{"compound": "MnCo2Ge", "space_group": "Fm-3m", "system": "on the lattice of MnCo2Si", "method": "DFT (LDA)", "calculated bandgap energy [eV]": 0.00, "experiment": "unstrained MnCo2Ge (L21 Heusler, Fm-3m): band gap 0 eV (metallic, no gap)"}
{"compound": "orthorhombic TiSiO4", "space_group": "#65", "method": "WC", "calculated bandgap energy [eV]": 1.07}
{"compound": "monoclinic PdNi3Ge2Si2", "space_group": "#6", "system": "+3% uniaxial strain along [001]", "method": "LAK", "calculated bandgap energy [eV]": 0.00}
{"compound": "In3AlAs4", "space_group": "R3m", "method": "PBE+D3(BJ)", "calculated bandgap energy [eV]": 0.00}
{"compound": "h-BN", "space_group": "P63/mmc", "method": "HSE06@PBE", "calculated bandgap energy [eV]": 4.80, "experiment": "band gap 5.96 eV (hexagonal, indirect)"}
{"compound": "GeSi3O8", "space_group": "Cmmm", "system": "+1.6% biaxial strain in the (001) plane, other dimensions held", "method": "DFT (LDA)", "calculated bandgap energy [eV]": 3.45}
{"compound": "YGaAl2N4", "space_group": "Pm", "method": "HSEsol", "calculated bandgap energy [eV]": 3.33}
{"compound": "β-GeBr4", "method": "revTPSS", "calculated bandgap energy [eV]": 3.22}
{"compound": "monoclinic HfTi3Si2Ge2", "space_group": "#6", "system": "at 6 GPa", "method": "DFT (LDA)", "calculated bandgap energy [eV]": 0.00}
{"compound": "beta-Ge3N4", "space_group": "#176", "method": "DFT-HSE06", "calculated bandgap energy [eV]": 3.24}
{"compound": "monoclinic GaIn2BN4", "space_group": "#8", "system": "at 6 GPa", "method": "GW (G0W0 from PBE)", "calculated bandgap energy [eV]": 0.98}
{"compound": "HfZrO4", "space_group": "P-4m2", "system": "at 6 GPa", "method": "HSE06@PBE", "calculated bandgap energy [eV]": 6.29}
{"compound": "NaAgH2O2", "space_group": "Pma2", "system": "+2.4% biaxial strain in the (010) plane", "method": "HSE06@PBE", "calculated bandgap energy [eV]": 2.70}
{"compound": "orthorhombic Tl2ClI", "space_group": "#38", "method": "HSE06@PBE", "calculated bandgap energy [eV]": 2.05}
{"compound": "rhombohedral TiSn3Se8", "space_group": "#166", "system": "on the lattice of TiSn3S8", "method": "LAK", "remark": "doubtful: so small a gap may close between the k-points", "calculated bandgap energy [eV]": 0.07}
{"compound": "trigonal Cd2AsCl", "space_group": "#156", "system": "at 3 GPa", "method": "DFT-PBE", "calculated bandgap energy [eV]": 0.00}